Computed values

Crystal & Symmetry & System & Method & Remark & Average volume per atom [Å³/atom] & expt. \\
\hline
ordered Sn0.5Si0.5O2 & P21 & -0.8% biaxial strain in the (100) plane & DFT (PBE) & - & 18.1 & - \\
AuBe5-type LuCu5 & - & +1% biaxial strain in the (001) plane & PET-OMAD-S (machine-learned potential) & - & 13.7 & - \\
ZnHgSSe & Pmm2 & -3% biaxial strain in the (001) plane & MACE-MPA-0 (machine-learned potential) & - & 24.6 & - \\
ordered CdSe0.25Te0.75 & Pmm2 & - & SevenNet-l3i5 (machine-learned potential) & - & 34.7 & - \\
TiWO5 & C2 & - & r2SCAN meta-GGA & - & 11.2 & - \\
InGaAl2O6 & R3 & R3 order with 62% unlike pairs & SevenNet-l3i5 (machine-learned potential) & - & 10.1 & - \\
ordered AlP0.5As0.5 & Pmn21 & - & r2SCAN meta-GGA & - & 21.6 & - \\
Cs2FeCdC6N6 & Fm-3m & +2.4% biaxial strain in the (001) plane & SevenNet-0 (machine-learned potential) & - & 20.1 & - \\
zinc-blende VN & F-43m & - & DFT (PBE) & not the ground state & 11.0 & VN (Fm-3m): volume = 8.79 Å³/atom (diffraction) \\
TaSi3C4 & P3m1 & - & GFN1-xTB (tight binding) & - & 11.9 & - \\
Sr2PdZnSi6 & Cm & at 20 GPa & revPBE & - & 16.3 & - \\
Nb2Se3 & P21/m & -1% biaxial strain in the (001) plane & GFN1-xTB (tight binding) & - & 18.0 & unstrained Nb2Se3 (P21/m): volume = 20.02 Å³/atom (diffraction) \\